Simulation summary

[r²SCAN+D3(BJ)] phosphorus (P) [Pa-3]: theoretical bandgap = 1.8 eV [experiment: P (black phosphorus): band gap 0.3 eV (layered)]
[PET-OMat-S (machine-learned potential)] K4AuCuAsP [Cm], at 3 GPa: mean atomic volume = 26 Å3/atom
[SevenNet-0 (machine-learned potential)] Cs2KAgF6 [Fm-3m] (remark: doubtful: the cell is unstable against strain in DFT): longitudinal sound velocity vl (polycrystalline) = 3.306 km s⁻¹, transverse acoustic velocity vT in polycrystalline form = 1.717 km s⁻¹, Debye characteristic temperature from elastic data = 207.6 K
[HSE06+D3] C5FeO5 [C2/c], at 2 GPa: mean atomic volume = 14 Å3/atom [experiment: C5FeO5 (C2/c) at ambient pressure: volume 16.01 Å³/atom (diffraction)]
[GFN1-xTB (tight binding)] ordered Ge2.5Si1.5C3 [Cm], -1% biaxial strain parallel to (001): DOS near EF (about ±0.4 eV) = 0.132 states/eV per atom
[PBEsol] In8AlGaP6Sb4 [C2]: mean atomic volume = 28 Å3/atom
[OFR2] Li2CdSiS2Se2 [Fmm2]: mean atomic volume = 22 Å3/atom
[BEEF-vdW] Hf3Sn [Cmcm]: mean atomic volume = 22 Å3/atom
[LDA] Hg3ZrSe2Br6 [P21/c] (remark: doubtful): me* = 0.43 m₀
[SevenNet-l3i5 (machine-learned potential)] MnAgF6 [R-3]: lowest ω_opt(Γ) (< 0 if imaginary) = 79.97 cm^-1
[PBEsol] cubic strontium stannate, +1.5% biaxial strain parallel to (111): me* = 0.19 m₀
[PBEsol] Ti3VO8 [C222]: net spin moment = 0.1 Bohr magnetons per atom
[PBEsol] In2AlN3 [Cm]: me* = 0.09 m₀
[AK13] C8H18N2O4 [C2/m] (remark: doubtful): directionally averaged hole effective mass (harmonic mean) = 5.629 m₀
[r²SCAN+rVV10] Zr2MoSi2 [C2/m]: mean atomic volume = 17 Å3/atom
[PBEsol] Pb2YSbO6 [Fm-3m]: mean atomic volume = 14 Å3/atom [experiment: Pb2YSbO6 (C2/c): volume 14.33 Å³/atom (300 K, diffraction)]